| compound | symmetry | system | functional | remark | highest phonon wavenumber at q = 0 (without LO–TO splitting) [cm⁻¹] | lab value |
|---|---|---|---|---|---|---|
| ordered NiPtGe0.5Si1.5 | Pm | - | SevenNet-0 (machine-learned potential) | without LO-TO splitting | 358 | - |
| CdCl2-type NiI2 | R-3m | - | rev-vdW-DF2 | not the ground state; without LO-TO splitting | 161 | - |
| NbC | P6_3/mmc | - | PET-MAD-S 1.6 (machine-learned potential) | without LO-TO splitting | 788 | - |
| PaOBr3 | C2/m | +1.2% shear strain between [100] and [010] | CHGNet 0.3.0+D3(BJ) (machine-learned potential) | without LO-TO splitting | 471 | - |
| rock-salt YAs | Fm-3m | - | PET-OMAD-S (machine-learned potential) | without LO-TO splitting | 182 | - |
| ordered W0.5Mo0.5S0.5Te1.5 | P3m1 | uniaxial strain ∥ [1-100]: +2.4% | rVV10 | without LO-TO splitting | 366 | - |
| WV3O8 | Cmmm | - | CHGNet 0.3.0 (machine-learned potential) | without LO-TO splitting | 694 | - |
| In3AsSb2 | Imm2 | uniaxial strain ∥ [100]: +0.75% | DFT-PBEsol | without LO-TO splitting | 205 | - |
| NbSi3C4 | P3m1 | - | PET-OMat-S (machine-learned potential) | without LO-TO splitting | 844 | - |
| NaLaSn2O6 | I-42m | - | SevenNet-l3i5+D3(BJ) (machine-learned potential) | without LO-TO splitting | 742 | - |
| alpha-quartz BeF2 | - | applied [11-20]–[0001] shear of +2.25% | DFT-PBE | without LO-TO splitting | 849 | - |
| fluorite-type LuH2 | Fm-3m | -3% biaxial strain in the (001) plane | DFT-r2SCAN | doubtful; without LO-TO splitting | 1263 | unstrained LuH2 (Fm-3m): highest zone-centre phonon = 1200 cm⁻¹ (powder, Raman spectroscopy) |
| InWAs3 | R-3c | - | PET-MAD-S 1.6 (machine-learned potential) | without LO-TO splitting | 282 | - |
| ordered AlP0.25As0.5Sb0.25 | R3m | uniaxial strain ∥ [0001]: +1% | DFT-PBEsol | without LO-TO splitting | 416 | - |
| BeCdSi2P4 | I-4 | - | PET-OMat-S (machine-learned potential) | without LO-TO splitting | 517 | - |
| 2H-WSe2 | - | (0001) plane strained biaxially by -2.25% | r2SCAN+rVV10 | without LO-TO splitting | 315 | unstrained WSe2 (P63/mmc): highest zone-centre phonon = 310 cm⁻¹ (resonant Raman scattering) |
| InB3N4 | Pmm2 | - | PBE+D3(BJ) | without LO-TO splitting | 1570 | - |
| ordered SnS0.5Se0.5 | P3m1 | at the lattice parameters of Pb2SSe | DFT-PBEsol | without LO-TO splitting | 199 | - |
| B1 AlN | - | - | DFT-PBE | without LO-TO splitting | 437 | AlN (F-43m): highest zone-centre phonon = 646 cm⁻¹ (film, infrared spectroscopic ellipsometry) |
| ordered Zr0.25Ti0.75Si | Pm | - | MACE-MPA-0 (machine-learned potential) | without LO-TO splitting | 390 | - |
| MnCoNi6 | P4/mmm | - | MACE-MPA-0 (machine-learned potential) | without LO-TO splitting | 256 | - |
| cubic CsO4Cl | - | (001) plane strained biaxially by +2.4% | DFT (LDA) | without LO-TO splitting | 1094 | - |
| ordered Sc0.75Al0.25N | Cmmm | uniaxial strain ∥ [001]: +2% | CHGNet 0.3.0 (machine-learned potential) | without LO-TO splitting | 630 | - |
| ordered Mg0.375Cd0.625Te | Pm | - | PET-MAD-S 1.6+D3(BJ) (machine-learned potential) | without LO-TO splitting | 278 | - |